When PbSi2C3 (Imm2) (+2.4% uniaxial strain along [010], other dimensions held) is calculated with mBJ, the orientationally averaged effective hole mass (harmonic average) is 0.845 mₑ. When anatase TiO2 (-1.2% biaxial strain in the (001) plane) is calculated with DFT-r2SCAN, the calculated E_g^dir is 2.873 eV. In the lab, unstrained TiO2 (anatase, I41/amd) shows a smallest direct gap of 3.98 eV (experiment quoted from earlier work). We ran rVV10 on CaF2-type PtAl2 (+2% biaxial strain in the (001) plane, other dimensions held) and found that its N(E) within ~0.2 eV of E_F is 0.405 states/eV per atom and its mean Fermi velocity ⟨v_F⟩ is 9.734 10⁵ m/s. We ran SevenNet-0 (machine-learned potential) on Ge2 O6 Pb1 Sr1 (P4/mmm) and found that its mean atomic volume is 11.7 Å³/atom. We ran DFT-PBEsol on Al1 As1 Ga4 P4 (Imm2) (-0.8% biaxial strain in the (001) plane) and found that its a-axis length is 3.850 angstrom, its b is 3.851 angstrom, its lattice constant c is 27.60 angstrom, its calculated density is 4.096 g/cm³, its mean nearest-neighbour distance is 2.362 angstrom and its shortest center-to-vertex distance in the Al coordination polyhedron is 2.363 angstrom. We ran DFT-PBE on Ge1 Sc1 (Cmcm) and found that its mean atomic volume is 19.3 Å³/atom. When Cu6GaSn (Pmm2) is calculated with LDA (VWN), the N(E) within ~0.2 eV of E_F is 0.281 states/eV per atom. We ran DFT-PBE on MgZnTe2 (P3m1) (-1% biaxial strain in the (0001) plane) and found that its energy difference ΔE with respect to the unstrained lattice is 1.541 meV per atom and its half-trace of the in-plane stress tensor (compression negative) is -0.750 GPa. When Al1 As1 In1 P1 (Pmm2) (at 0.5 GPa) is calculated with PET-OMAD-S (machine-learned potential), the mean atomic volume is 23.9 Å³/atom. We ran revPBE+D3(BJ) on Ba2 Cl1 P1 (R-3m) (-1.6% uniaxial strain along [11-20]) and found that its mean atomic volume is 34.7 Å³/atom. In the lab, unstrained Ba2 Cl1 P1 (R-3m) shows a volume of 35.15 Å³/atom (diffraction). We ran DFT-r2SCAN on Ca4HfN4 (P-1) (+2% biaxial strain in the (100) plane) and found that its longest N bond length in the first coordination shell is 2.087 angstrom and its strain along the (100) plane normal is -1.593 %. We ran DFT-r2SCAN on Al1 N3 Sc1 Y1 (Pm) and found that its a-axis length is 5.621 angstrom, its b is 3.167 angstrom, its lattice constant c is 7.846 angstrom, its calculated density is 4.827 g/cm³, its mean nearest-neighbour distance is 2.142 angstrom and its conventional-cell β is 91.97 degrees.